{"formula": "cubic BAs", "sg": "F-43m", "experimental value": "density 5.22 g/cm³ (zincblende, 300 K)", "xc": "DFT-PBEsol", "D_calc [g/cm3]": 5.25, "energy relative to the most stable decomposition products [meV atom⁻¹]": 61}
{"formula": "orthorhombic Mn2B(001) slab", "xc": "DFT-r2SCAN", "E_surf [J m-2]": 2.78}
{"formula": "Ti3CrGaGe3", "sg": "P-31m", "xc": "DFT-r2SCAN", "maximum atomic magnetic moment μ_max [μ_B]": 2.37, "saturation magnetic polarisation Js [T]": 0.00, "magnitude of the spin polarization at the Fermi level [%]": 0.00, "magnetic energy difference ΔE = E_other − EFM (lowest-energy other order) [meV per magnetic atom]": -24}
{"formula": "NaGaP", "sg": "C2/m", "xc": "DFT-r2SCAN", "B0 [GPa]": 43}
{"formula": "CaZrGeO5", "sg": "P-1", "xc": "G0W0 with spin-orbit coupling", "theoretical Eg [eV]": 6.50}
{"formula": "Sc4GeS2", "sg": "I41/amd", "xc": "DFT-r2SCAN", "volume [Å³/atom]": 19.7}
{"formula": "Mn2CoB2(301) slab", "sg": "P4/mbm", "xc": "DFT-r2SCAN", "E_surf [J m-2]": 2.93}
{"formula": "CsAsCl4(100) slab", "sg": "Pbcm", "xc": "DFT-r2SCAN", "E_surf [J m-2]": 0.05}
{"formula": "TlCu(CO3)(OH)", "sg": "P6_3/m", "xc": "r²SCAN+rVV10", "volume [Å³/atom]": 12.7}
{"formula": "Ni2CrS4", "sg": "Imma", "xc": "DFT-r2SCAN", "volume [Å³/atom]": 15.9}
{"formula": "ZrMn4Ni15", "sg": "P4/mmm", "xc": "DFT-r2SCAN", "remark": "the magnetic order is undecided", "maximum atomic magnetic moment μ_max [μ_B]": 3.61, "saturation magnetic polarisation Js [T]": 1.12, "magnitude of the spin polarization at the Fermi level [%]": 38, "magnetic energy difference ΔE = E_other − EFM (lowest-energy other order) [meV per magnetic atom]": 2}
{"formula": "Cu2MoO4", "sg": "Fddd", "xc": "r²SCAN+U", "D_calc [g/cm3]": 4.19, "energy relative to the most stable decomposition products [meV atom⁻¹]": 76}
{"formula": "KSn3As3", "sg": "Pnma", "xc": "DFT-HSE06", "theoretical smallest valence-to-conduction band separation at the same k-point [eV]": 1.11}
{"formula": "M'-YTaO4", "experimental value": "optical gap 5.1 eV (at an unstated temperature, from absorption and luminescence, on a powder)", "xc": "DFT-r2SCAN", "theoretical Eg [eV]": 4.59}
{"formula": "Ba2HBr2F", "sg": "P4/nmm", "case": "gap: HSE06, wavelength: 589, thickness: 500", "xc": "DFT-r2SCAN", "theoretical Kane energy EP of the lowest direct interband transition [eV]": 0.00}
{"formula": "NbCoSi", "sg": "Pnma", "xc": "DFT-r2SCAN", "total magnetic moment per atom [Bohr magnetons per atom]": 0.00}